Computed values

We ran MEAM (force field) on intermetallic Cr<sub>5</sub>Co [No. 65] and found that its K<sub>0</sub> is 188 GPa. We ran GGA-PBEsol on MgZrPtPd [F-43m] and found that its K<sub>0</sub> is 151 GPa. When intermetallic Ti<sub>6</sub>VCrMn<sub>8</sub> [No. 139] is calculated with PET-OMat-S (machine-learned potential), the K<sub>0</sub> is 158 GPa. When zirconium disulfide [No. 227] is calculated with r²SCAN, the K<sub>0</sub> is 44 GPa. Experiment gives ZrS2 (P-3m1) a bulk modulus of 32.7 GPa (powder, synchrotron XRD without pressure medium). When the francium silver fluoride FrAgF<sub>5</sub> [No. 12] is calculated with GGA-PBEsol, the K<sub>0</sub> is 21 GPa. We ran MACE-MPA-0 (machine-learned potential) on the barium yttrium sulfide BaY<sub>2</sub>S<sub>3</sub> [No. 164] and found that its K<sub>0</sub> is 68 GPa. When intermetallic Zr<sub>2</sub>CrZn [No. 123] is calculated with GGA-PBEsol, the K<sub>0</sub> is 128 GPa. We ran GGA-PBEsol on Y<sub>2</sub>NBi [No. 129] and found that its K<sub>0</sub> is 77 GPa. We ran PET-OMat-S (machine-learned potential) on Nb<sub>2</sub>Pd<sub>2</sub>SiGe [No. 31] and found that its K<sub>0</sub> is 183 GPa. We ran HSE on intermetallic Ni<sub>2</sub>Al [No. 62] and found that its K<sub>0</sub> is 184 GPa. When MgHgSe2 [Pmn21] is calculated with PET-OMAD-S (machine-learned potential), the K<sub>0</sub> is 47 GPa. We ran PET-OMAD-S (machine-learned potential) on Al<sub>5</sub>GaP<sub>5</sub>As [No. 1] and found that its K<sub>0</sub> is 79 GPa.